compound & symmetry & case & theory & V/N [Å^3/atom] & expt. \\
\hline
Sn3Si6C & Cm & - & PBEsol & 21.7 & - \\
Sn4SSe3 & R-3m & - & PET-OMat-S (machine-learned potential) & 27.1 & - \\
ordered VCoSi0.25Ge0.75 & P-43m & - & LDA & 13.0 & - \\
Sc2InN3 & Immm & - & BEEF-vdW & 12.1 & - \\
Sr3Ga3Ge2SbO14 & P321 & - & r²SCAN & 13.6 & - \\
Ti3Zn2NiInAl2 & Amm2 & - & HSE06 & 15.4 & - \\
ordered Al0.6Ga0.4P0.2As0.8 & Imm2 & at a pressure of 0.5 GPa & PBEsol+D3 & 22.2 & - \\
silicon & Ia-3 & (001) in-plane biaxial strain of -1.6% & HSE06 & 17.7 & unstrained Si (Ia-3): volume 18.26 Å³/atom (diffraction) \\
CsCu3SSe & P3m1 & - & LDA & 25.8 & - \\
Mn2CoAl & F-43m & uniaxially strained by -0.5% along [001] & r²SCAN & 12.9 & - \\
Ni2B & P63/mmc & - & r²SCAN & 9.1 & Ni2B (I4/mcm): volume 8.82 Å³/atom (diffraction) \\
BaScCuSe3 & Cmcm & - & PBEsol & 23.1 & - \\
Au2Ag3 & R-3m & - & LDA & 16.3 & - \\
ScRhZn4 & F-43m & uniaxially strained by +1.2% along [001] & SevenNet-0 (machine-learned potential) & 15.4 & - \\
Rb2CuAgZn2Se4 & C2/m & - & r²SCAN & 26.9 & - \\
ordered BeSn0.5Ge0.5P2 & I-4 & (001) in-plane biaxial strain of -1.5% & HSE06 & 18.2 & - \\